Computed values

compound  space group  method  volume per atom [Å³/atom]  observed
CaMn(SeO4)2  R-3  r2SCAN+U  12.6  -
PdAg$_2$  I4/mmm, tetragonal  DFT-r2SCAN  16.4  -
BaAcNpO6  P-31c  DFT-r2SCAN  18.6  -
RbUBr$_4$  C2/c, monoclinic  r2SCAN+U  36.9  -
V$_4$C$_2$AsS  P$\bar{6}$m2, hexagonal  DFT-r2SCAN  11.5  -
La$_2$Pd$_6$Al  R$\bar{3}$m, rhombohedral  DFT-r2SCAN  19.1  -
Ca3ZnSc3S8  R-3m  DFT-r2SCAN  20.9  -
PbMg(SO$_4$)$_2$  C2/m, monoclinic  DFT-r2SCAN  13.3  -
K$_2$LiGaSb$_2$  Ibam, orthorhombic  r2SCAN+rVV10  29.5  -
Rb2ThBr5Cl  I4mm  r2SCAN+rVV10  35.9  -
Na$_4$PdP$_2$S$_8$  P$\bar{1}$, triclinic  DFT-r2SCAN  22.6  -
SrIrGeSi$_2$  I4mm, tetragonal  DFT-r2SCAN  18.8  -
Na$_2$LiNp$_3$S$_6$  C2/m, monoclinic  DFT-r2SCAN  23.4  -
Ti4CuAl3  Pmma  DFT-r2SCAN  15.7  -
Sr$_2$Ir$_3$Ge  R$\bar{3}$m, rhombohedral  DFT-r2SCAN  19.1  -
La$_4$Ir$_2$Pt  I$\bar{4}$2d, tetragonal  DFT-r2SCAN  26.5  -
V$_2$MoAu  P4/nmm, tetragonal  DFT-r2SCAN  14.9  -
Ag$_2$Au$_5$Zn$_5$  C2/m, monoclinic  DFT-r2SCAN  16.1  -
RbMgAlSb$_2$  C2/m, monoclinic  r2SCAN+rVV10  32.2  -
C$_{13}$H$_4$O$_2$S$_5$  P$\bar{1}$, triclinic  r2SCAN+rVV10  13.0  volume 13.78 Å³/atom (296 K, diffraction)
Li$_3$Sr$_2$C$_6$O$_6$N$_6$F  P6$_3$/m, hexagonal  DFT-r2SCAN  10.3  volume 10.32 Å³/atom (293 K, diffraction)
YAgSnTe$_3$  Cmcm, orthorhombic  r2SCAN+rVV10  29.1  -
CaYSi$_4$  Immm, orthorhombic  DFT-r2SCAN  19.8  -
Cs$_2$SbF$_5$  Cmcm, orthorhombic  DFT-r2SCAN  21.3  -
KGeSb  R3m  r2SCAN+rVV10  31.5  -
Sc$_4$PdPt$_2$Ag  R$\bar{3}$m, rhombohedral  DFT-r2SCAN  18.2  -
NbVCo$_2$Ge$_2$  Pm, monoclinic  DFT-r2SCAN  14.4  -
Ba$_2$HgSb$_2$  Cmc2$_1$, orthorhombic  r2SCAN+rVV10  37.4  -
NiRh$_6$Pt$_5$  Immm, orthorhombic  DFT-r2SCAN  14.2  -
ScTaPd$_{14}$  P4/mmm, tetragonal  DFT-r2SCAN  15.2  -
ZrFeGe2  P4/nmm  DFT-r2SCAN  16.7  -
NiSn4  P4/mmm  DFT-r2SCAN  23.7  -